Computed values

## MgAgPdZn in Pmmm
HSE06 hybrid DFT results
remark: doubtful: it relaxed to a cell whose proportions differ from the given one's by over 8%
calculated band gap: 0.00 eV

## BaCu₆SeTe₆ in P2, point defect Sb_Te (site 2 of 4), 1 out of 12
HSE06 hybrid DFT results
calculated E_gap (HOMO-LUMO): 0.000 eV

## Na₃BrI₂ in I4/mmm
r2SCAN meta-GGA results
average electron effective mass: 0.30 m_e

## Ag₂HgGeS₂Se₂ in Fmm2, (110) facet, slab thickness = 5.8 Å
HSE06 hybrid DFT results
⟨dNN⟩: 2.333 Å
film thickness (nucleus to nucleus): 5.929 Å
smallest interatomic separation: 2.147 Å

## BaPdRhGe2 in I-4m2
GGA-PBEsol results
DOS near EF (about ±0.4 eV): 0.618 states/eV per atom

## MnFe₂Ge, (110) surface slab, thickness: approx. 8 Å
AM05 results
calculated band gap: 0.00 eV

## Sc₂Pt₅Zn in Pbam, (100) facet, slab thickness = 5.6 Å
HSEsol results
DOS near EF (about ±0.2 eV): 0.331 states/eV per atom

## Sr₂Ag₂In in C2/c, (100) facet, slab thickness = 10.3 Å
GGA-PBEsol results
DOS near EF (about ±0.2 eV): 0.615 states/eV per atom

## CuSiO3 in Pmma, Li substituting for Si, 25% Li
rVV10 results
remark: not the ground state
M_tot per cell: 3.064 Bohr magnetons
maximum local spin moment: 0.471 Bohr magnetons

## Sr2WAgO6 in C2/m, neutral Sr vacancy, 30-atom cell, from the pure elements
r2SCAN meta-GGA results
formation enthalpy: 7.89 eV

## SrPt3Si2 in P63/mmc, neutral O interstitial, 36-atom cell
r2SCAN meta-GGA results
largest displacement magnitude among host-lattice atoms: 0.628 Å

## BaLaRu₂Ge₂ in P4mm, point defect Ag_Ru, 1 out of 8
r²SCAN+rVV10 results
substitution energy E_sub: 1.09 eV

## W₄C₃ in R3̄m, (112̄0) facet, slab thickness = 7.5 Å
r2SCAN meta-GGA results
E_surf: 2.51 J/m²

## orthorhombic perovskite BiInO₃ in Pna2₁, (100) facet, slab thickness = 11.9 Å
HSE06 hybrid DFT results
⟨dNN⟩: 2.111 Å
film thickness (nucleus to nucleus): 11.15 Å
smallest interatomic separation: 2.021 Å

## zinc-blende CdSe in F-43m
DFT-LDA results
average electron effective mass: 0.04 m_e
observed: CdSe (F-43m): electron mass 0.119 m_e (film, doped, 10.5 nm, 4.2 K, cyclotron resonance)

## Nb5Mo5Si6 in P1, neutral Si vacancy (site 4 of 5), 32-atom cell
r²SCAN+SOC results
DOS near EF (about ±0.4 eV): 0.573 states/eV per atom

## Pd8Cu in I4/mmm
HSE06 hybrid DFT results
DOS near EF (about ±0.2 eV): 0.942 states/eV per atom

## TiW₃ in Fm3̄m, (110) facet, slab thickness = 6.7 Å
r2SCAN meta-GGA results
electron work function: 4.81 eV

## La₂Zr₂O₇ in Fd3̄m, point defect Ca_Zr, 1 out of 8
r2SCAN meta-GGA results
lattice constant a: 10.86 Å
average of the 6 shortest interatomic distances from the doping site: 2.300 Å
lattice volume change on a per-atom basis: 1.345 %

## BaCaTiSe₄ in P2₁/m
PET-OMat-S+D3(BJ) (machine-learned potential) results
heat of formation: -1.61 eV per atom

## CsCl-type RuSi in Pm3̄m, point defect Cu_Ru, 1 out of 16
PET-OMat-S (machine-learned potential) results
substitution energy E_sub: 2.50 eV

## Ti2PS2 in R-3m, sheet, 1 layer
rVV10 results
calculated band gap: 0.00 eV

## ScHf2Al9 in P4/mmm, neutral B interstitial, 24-atom cell
GGA-PBEsol results
DOS near EF (about ±0.4 eV): 0.379 states/eV per atom

## ZrPd₂Al₅, (100) surface slab, thickness ≈ 10 Å, indices referred to the ordered cell, In substituted for the outermost Al
GGA-PBEsol results
remark: doubtful
DOS near EF (about ±0.2 eV): 0.427 states/eV per atom

## D022 TaAl3 in I4/mmm, Bi substituting for Al (site 1 of 2), 1 in 27
BEEF-vdW results
substitution energy E_sub: 3.73 eV

## BaCaZn, (100) surface slab, thickness ≈ 14 Å, indices referred to the ordered cell, Mg substituted for the outermost Ca
HSE06 hybrid DFT results
electron work function: 2.69 eV

## LaNiCu₂ in P1̄, (110) facet, slab thickness = 12.1 Å
HSEsol results
DOS near EF (about ±0.2 eV): 0.370 states/eV per atom

## HfTi₂N₂ in Immm, (100) facet, slab thickness = 6.2 Å
HSE06 hybrid DFT results
electron work function: 3.08 eV

## MnFeAl in P4/nmm, (101) surface, 10.7 Å film
GGA-PBEsol results
net magnetic moment μ: 0.81 Bohr magnetons per atom

## TiCu4Al in Cmmm
GGA-PBEsol results
DOS near EF (about ±0.4 eV): 0.316 states/eV per atom

## Ta₃W₃S₆SbTe₅ in Cm, intermediate defect pair
HSE06+D3(BJ) results
DOS near EF (about ±0.4 eV): 0.242 states/eV per atom

## Ti₆PtTe₂ in P6̄2m, point defect V_Te⁰, supercell of 27 atoms
r²SCAN+SOC results
DOS near EF (about ±0.4 eV): 0.977 states/eV per atom